TASK predicts that a substitutional Cu impurity at the Ir site (site 2 of 2) in Ir6MoV in P-6m2, No. 187 (16.7% Cu doping) has a near-Fermi-level density of states (DOS, window half-width ≈ 0.4 eV) of 0.624 states/eV per atom. PBEsol predicts that the (100) surface of TiSiO4 in P-421m (6.6 Å film) has a surface energy of 0.9 J m-2. MACE-MPA-0 (machine-learned potential) predicts that Au2BaGaSi in P4/nmm, No. 129 has a compression modulus of 68 GPa. HSE06 gives GaAl4As4Sb in I-4m2 a cell parameter a of 4.083 Å, a c-axis lattice parameter of 28.86 Å, a mass density of 4.136 g/cm3, a mean nearest-neighbour (NN) spacing of 2.486 Å and a minimum interatomic distance of 2.469 Å. MACE-MPA-0 (machine-learned potential) predicts that a neutral vacant Ge site (site 1 of 2) in Ge3Si4Sn in Pmm2, No. 25 (32-site supercell, all Δμ = 0 relative to the elemental phases) has a formation energy E_f of 1.2 eV. PET-OMat-S+D3(BJ) (machine-learned potential) gives a neutral Cl vacancy (site 2 of 3) in TaCl4 in C2/m (40-atom cell, Cl-rich) a formation energy E_f of 3.2 eV. r2SCAN gives the (10-10) surface of Hf6CuTe2 in P-62m (19.5 Å film) an electron work function of 3.7 eV. rVV10 gives a free-standing 2D crystal of HfScTe4 in P2/m, No. 10 (1-layer-thick film) a formation energy per atom of -0.7 eV atom⁻¹. HISS predicts that the (110) surface of Mo2NiRh in Pmmm, No. 47 (6.6 Å thick film) has a computed electronic band gap of 0.0 eV. HSE06 predicts that CHgN2 in C2/m, No. 12 has an atomic volume of 14 Å³ per atom. Measurements on CHgN2 (P21/c) find a volume of 15.25 Å³/atom (diffraction). PBEsol predicts that the (11-20) surface of GaMg3 in P-6m2, No. 187 (6.4 Å thick film) has an electron work function of 3.6 eV. r2SCAN+rVV10 predicts that the (11-20) surface of ClCsO3 in R3m, No. 160 (9.5 Å thick film) has an IP of 6.7 eV. r2SCAN+rVV10 gives a substitutional Fe impurity at the Al site (next to 6 Al and 8 Ru) in Al3Ru2 in I4/mmm, No. 139 (1-in-15 replacement) a near-Fermi-level density of states (DOS, window half-width ≈ 0.4 eV) of 0.307 states/eV per atom, a spin polarization P close to the Fermi level of 0.94 %, a total spin moment ms of the cell of 3.135 μ_B and a maximum spin magnetic moment on a single atom of 3.157 μ_B. LDA predicts that Bi3GaO6 in P21/c has a computed electronic band gap of 2.1 eV. PBEsol predicts that Pb6S2SeTe3 in C2/m, No. 12 (remark: without LO-TO splitting) has a highest-frequency Γ mode without LO–TO splitting of 159 1/cm. MACE-MPA-0 (machine-learned potential) predicts that a substitutional Mn impurity at the Ti site (site 3 of 4) in C2SiTi2W in P3m1, No. 156 (1-in-16 replacement) has a ΔE_sub of 1.3 eV. r2SCAN+rVV10 gives AuMg2Sn in P4/mmm, No. 123 a mean carrier speed at the Fermi energy of 11.27 10⁵ m/s. PBEsol predicts that a neutral vacant Ge site (next to 2 Ge, 2 Mo and 4 Pt) in Ge3MoPt2 in Pmc2_1, No. 26 (periodic cell with 24 atoms) has a near-Fermi-level density of states (DOS, window half-width ≈ 0.4 eV) of 0.379 states/eV per atom. r2SCAN predicts that the (11-20) surface of Co3Ni2Pd in P3m1, No. 156 (3.8 Å thick film) has a surface energy of 2.2 J m-2. LDA gives a neutral vacant P site (site 2 of 4) in As3Ga6InP4 in Cm, No. 8 (42-site supercell, all Δμ = 0 relative to the elemental phases) (remark: doubtful: it includes the strain energy of another functional's geometry) a formation energy E_f of 3.6 eV. PBEsol gives the (110) surface of TiNb2 in I4/mmm (11.5 Å film) an electron work function of 4.6 eV. TM predicts that a substitutional In impurity at the Ga site in CrFeGaV in F-43m, No. 216 (1-in-8 replacement) (remark: doubtful) has a near-Fermi-level density of states (DOS, window half-width ≈ 0.4 eV) of 0.653 states/eV per atom, a spin polarization P close to the Fermi level of -79.90 %, a total spin moment ms of the cell of 15.95 μ_B and a maximum spin magnetic moment on a single atom of 2.020 μ_B. PBEsol predicts that Al4Ge2La2Ni in I4/mmm, No. 139 has an elastic stiffness constant C33 of 193.2 GPa, an elastic stiffness constant C44 of 49.43 GPa, a Poisson's ratio (Hill) of 0.225, a longitudinal acoustic velocity (polycrystalline average) of 5.385 km s⁻¹, an isotropic aggregate VS of 3.208 km s⁻¹ and a θD from elastic constants of 391.5 K. HSE06 gives a neutral Ru-on-Pt antisite defect (next to 8 Pt and 4 Ru) in Pt3Ru4 in I4/mmm, No. 139 (35-atom simulation cell, Ru-rich chemical potentials) (remark: doubtful: it includes the strain energy of another functional's geometry) a formation energy E_f of 0.5 eV. HISS predicts that the (100) surface of Mg3O4Zn in Imm2, No. 44 (5.2 Å thick film) (remark: doubtful: it includes the strain energy of another functional's geometry) has a surface energy of 1.3 J m-2. HSE06@PBE predicts that a free-standing 2D crystal of Ga2SSe in R3m, No. 160 (3-layer-thick film) has a computed minimum direct band gap of 2.321 eV. PET-MAD-S 1.6 (machine-learned potential) gives Cs2Ga3 in I4/mmm, No. 139 a lowest ω_opt(Γ) (< 0 if imaginary) of 37.63 1/cm. PET-OMat-S (machine-learned potential) predicts that the (110) surface of AlCrMn2 in P4/mmm, No. 123 (4.0 Å thick film) has a surface energy of 2.0 J m-2. PET-OMat-S (machine-learned potential) predicts that the (110) surface of ScFeAl2 in P4/mmm (4.1 Å film) has a surface energy of 1.4 J m-2. PET-OMat-S (machine-learned potential) gives the (100) surface of BaIn2IrPd in P4/nmm, No. 129 (9.3 Å thick film) a surface energy of 0.6 J m-2. r2SCAN gives a substitutional As impurity at the Bi site in Ba2Bi in I4/mmm, No. 139 (1-in-10 replacement) a ΔE_sub of -0.1 eV. r2SCAN predicts that the (11-20) surface of Bi2CdK4 in R-3m, No. 166 (9.1 Å thick film) has an IP of 3.1 eV.